Computed values

We ran PBE on Sr3Ca4La (Im-3m) and found that its atomic volume is 44 Å^3/atom. We ran PBE on cubic antiperovskite Ba3NSb and found that its atomic volume is 34 Å^3/atom. We ran PBE on ordered Ba1.5Sr0.5ScNbO6 (P4mm) and found that its atomic volume is 14 Å^3/atom. When FeSi-type PtAl is calculated with PBE, the atomic volume is 15 Å^3/atom. We ran PET-MAD-S 1.6 (machine-learned potential) on TiSe (Pnma) and found that its atomic volume is 18 Å^3/atom. Measurements on it find a volume of 17.56 Å³/atom (diffraction). We ran optB86b-vdW on WGe2 (I4/mmm) and found that its atomic volume is 15 Å^3/atom. When HfSn2GeO8 (P-1) is calculated with SevenNet-l3i5 (machine-learned potential), the atomic volume is 12 Å^3/atom. We ran PBE+D3(BJ) on ordered GaS0.25Se0.75 (Cm) and found that its atomic volume is 24 Å^3/atom. We ran PBEsol on LaB6 (Pm-3m) and found that its atomic volume is 10 Å^3/atom. When it is measured, the volume is 10.26 Å³/atom (diffraction). We ran SevenNet-l3i5 (machine-learned potential) on In4As3N (P-43m) and found that its atomic volume is 25 Å^3/atom. When Mo6RhNi (Pm-3) is calculated with SevenNet-0 (machine-learned potential), the atomic volume is 15 Å^3/atom. When hexagonal BaTiS3 (P63/mmc) is calculated with SevenNet-0 (machine-learned potential), the atomic volume is 24 Å^3/atom. Experimentally, it has a volume of 22.92 Å³/atom (diffraction). We ran MEAM (force field) on NiCu4 (C2/m) and found that its atomic volume is 12 Å^3/atom. We ran MACE-MPA-0 (machine-learned potential) on AgAl (R-3m) and found that its atomic volume is 17 Å^3/atom. As measured, it has a volume of 17.18 Å³/atom (diffraction). We ran r²SCAN on Pd3PtS4 (Fmmm) and found that its atomic volume is 19 Å^3/atom. When InAl4P3As2 (R3m) is calculated with PET-OMat-S (machine-learned potential), the atomic volume is 23 Å^3/atom. We ran PBEsol on H4MnO2Br2 (C2/m) (remark: not the ground state) and found that its atomic volume is 14 Å^3/atom. When PdCoOSe (R3m) is calculated with PBE, the atomic volume is 15 Å^3/atom. We ran r²SCAN on fcc La and found that its atomic volume is 37 Å^3/atom. Experimentally, it has a volume of 37.30 Å³/atom (diffraction). We ran PBEsol on rosiaite-type SrSb2O6 and found that its atomic volume is 15 Å^3/atom. Experiment gives it a volume of 14.35 Å³/atom (294 K, diffraction). When CsRbHfF6 (P3m1) is calculated with vdW-DF-C09, the atomic volume is 17 Å^3/atom. We ran GFN1-xTB (tight binding) on CSi3 (P2/m) and found that its atomic volume is 16 Å^3/atom. We ran PBE+D3(BJ) on WMo2S6 (Cm) and found that its atomic volume is 17 Å^3/atom. When delta-WN is calculated with PBE, the atomic volume is 10 Å^3/atom. Experimentally, WN (P-6m2) has a volume of 10.23 Å³/atom (diffraction).